La3NdSi4O5N6 (P213, No. 198) by GGA-PBEsol (remark: 4f levels left out) → theoretical smallest direct gap 3.52 eV
PbIn32Sn8S31 (R3, No. 146) by HSEsol → theoretical smallest direct gap 1.47 eV, theoretical band gap with SOC 1.26 eV, crystal density 5.06 g/cm³, signed distance to the hull of all other phases (positive above) 18 meV atom⁻¹
Be5Al6Si5As16 (P-4, No. 81) by HSE → theoretical smallest direct gap 1.29 eV, theoretical band gap with SOC 1.20 eV, crystal density 3.93 g/cm³, signed distance to the hull of all other phases (positive above) 36 meV atom⁻¹
SiPSe (Pnna, No. 52) by HSE06+D3 → theoretical smallest direct gap 2.72 eV, theoretical band gap with SOC 2.42 eV, crystal density 3.54 g/cm³, signed distance to the hull of all other phases (positive above) 69 meV atom⁻¹
SnGe6 (R-3) by HSE → theoretical smallest direct gap 0.42 eV, theoretical band gap with SOC 0.30 eV
Be2Ga5P5Se2 (Pmn21, No. 31) by HSE → theoretical smallest direct gap 2.25 eV, crystal density 4.13 g/cm³, signed distance to the hull of all other phases (positive above) 22 meV atom⁻¹
Nd3AsSe3 (R3c, No. 161) by HSE (remark: 4f levels left out) → theoretical smallest direct gap 1.31 eV, theoretical band gap with SOC 1.21 eV
Rb2ZnFe2Te4 (Ibam, No. 72) by r²SCAN+rVV10 → theoretical smallest direct gap 1.17 eV
Ta2SbO6F3 (P-3c1, No. 165) by HSE → theoretical smallest direct gap 5.81 eV
CuMg2GaSe4 (I-42m, No. 121) by HSE → theoretical smallest direct gap 2.22 eV, theoretical band gap with SOC 2.15 eV
germanium(II) sulfide (P63mc, No. 186) by HSE06+D3 → theoretical smallest direct gap 2.48 eV, theoretical band gap with SOC 1.86 eV, crystal density 3.32 g/cm³, signed distance to the hull of all other phases (positive above) 145 meV atom⁻¹ [experimental value: GeS (Pnma): smallest direct gap = 1.7 eV (single crystal, 20 K, photoreflectance), band gap = 1.6 eV; GeS (amorphous): density = 3.31 g/cm³]
Mg3ZnO4 (Pm-3m, No. 221) by r²SCAN → theoretical smallest direct gap 4.29 eV
calcium carbodiimide (R-3m, No. 166) by HSE → theoretical smallest direct gap 5.59 eV, crystal density 2.28 g/cm³, signed distance to the hull of all other phases (positive above) -430 meV atom⁻¹ [experimental value: density = 2.29 g/cm³ (hexagonal, 298 K)]
AgAlI4 (P-42c, No. 112) by HSE → theoretical smallest direct gap 4.02 eV
Ag3Al5S9 (C2, No. 5) by HSE → theoretical smallest direct gap 2.94 eV
Ac2O2(CN2) (Cmce, No. 64) by r²SCAN → theoretical smallest direct gap 4.40 eV